Simulation summary

Formula  Space group  Case  Functional  Remark  Result  expt.
CuLuF4 (copper lutetium fluoride)  Cmmm, #65  pressurized to 1 GPa  GGA-PBE  -  calculated smallest direct gap 0.416 eV  -
zircon-type ScPO4  -  uniaxial [110] strain of +0.75%  GGA-PBEsol  -  static dielectric constant 11.4  -
ordered Cd0.5Hg0.5Te  P3m1, #156  uniaxial [11-20] strain of +0.5%  PET-OMAD-S (machine-learned potential)  -  volume per atom 34.5 Å³ per atom  -
CsSb4F13  I-4  -  SevenNet-0 (machine-learned potential)  -  volume per atom 18.5 Å³ per atom  CsSb4F13 (I4/m): volume 17.51 Å³/atom (diffraction)
InTe (indium telluride)  -  two-dimensional crystal  DFT-LDA  -  valence band maximum below the vacuum level 5.62 eV  -
alpha-quartz SiO2  P3121  -1.5% biaxial strain in the (0001) plane  vdW-DF-cx  doubtful  orientationally averaged effective hole mass (harmonic average) 4.015 mₑ  -
PtSSe  C2/m  -1% uniaxial strain along [001]  PBE+D3(BJ)  -  E_strain 0.818 meV atom⁻¹; axial stress under uniaxial loading (tensile positive) -1.431 GPa  -
PVO4  I41/a, #88  -  PET-OMAD-S (machine-learned potential)  -  VRH shear modulus G 70.15 GPa; Young's modulus E in the Hill approximation 188.5 GPa; elastic modulus C11 373.1 GPa; elastic modulus C12 141.5 GPa; elastic modulus C13 136.1 GPa; elastic modulus C33 263.3 GPa  -
Ti5C2N3  C2/m  +1.5% biaxial strain in the (001) plane, other dimensions held  r2SCAN meta-GGA  -  DOS within ~0.2 eV of EF 0.346 states/eV per atom; E_strain 9.002 meV atom⁻¹; average in-plane stress (tensile positive) 9.842 GPa  -
Sc6NiTe2 (scandium nickel telluride)  P-62m, #189  -  MACE-MPA-0 (machine-learned potential)  -  E_f -0.69 eV atom⁻¹  -
HfSi7C8  P3m1, #156  -  GGA-PBE  -  crystal density 4.361 g cm⁻³; mean nearest-neighbour (NN) spacing 1.920 Å; lattice constant a 3.148 Å; c-axis length 20.91 Å; average Hf-site bond length (4 nearest neighbors) 2.117 Å  -
ferroelectric LiTaO3  -  uniaxial [11-20] strain of +2%  GGA-PBEsol  -  volume per atom 10.7 Å³ per atom  unstrained LiTaO3 (R3c): volume 10.57 Å³/atom (293 K, diffraction)